Formula & Symmetry & System & measured & Theory & Volume [Å3/atom] \\
\hline
VTa$_{3}$Zn$_{6}$O$_{16}$ & Cm & - & - & PBEsol & 11.8 \\
KLiBe2Sb2 & P-3m1 & - & - & r2SCAN & 22.1 \\
chalcopyrite ZGP & - & +0.5% equibiaxial strain in (110) & unstrained ZnGeP2 (I-42d): volume 20.05 Å³/atom (diffraction) & PBEsol & 19.8 \\
Bi$_{2}$Sc$_{3}$Se & C2/m & - & - & PBEsol & 24.0 \\
Ga$_{2}$Al$_{3}$PAs$_{4}$ & Imm2 & under 2 GPa & - & N12 & 21.3 \\
TaZnGaSi & I-4m2 & - & - & PBEsol & 14.7 \\
Al$_{2}$BeTe$_{3}$Se & P1 & - & - & HSE06 & 27.3 \\
argon & Pm$\bar{3}$n & - & - & r²SCAN+D3(BJ)-ATM+SOC & 39.8 \\